DFT results

Compound & Symmetry & Theory & Result & measured \\
\hline
orthorhombic MgO5Te2 & Pbcn, #60 & PBE & calculated band gap 2.41 eV & - \\
AlB2-type B2Cr & - & BLYP & elastic constant C33 385 GPa; elastic constant C44 114 GPa; elastic constant C66 219 GPa & C33 = 343.3 GPa (single crystal, 300 K, rectangular parallelepiped resonance), C44 = 143.1 GPa (single crystal, 300 K, rectangular parallelepiped resonance), C66 = 233.2 GPa (single crystal, 300 K, rectangular parallelepiped resonance) \\
FeGa3 & P42/mnm & r²SCANh & lattice constant a 6.166 Å; lattice constant c 6.461 Å & a = 6.263, c = 6.555 Å (diffraction) \\
orthorhombic NNaO2 & Imm2, #44 & HSE06+D3 & calculated least direct gap 4.64 eV & optical gap = 3.14 eV (293.15 K, optical absorption edge) \\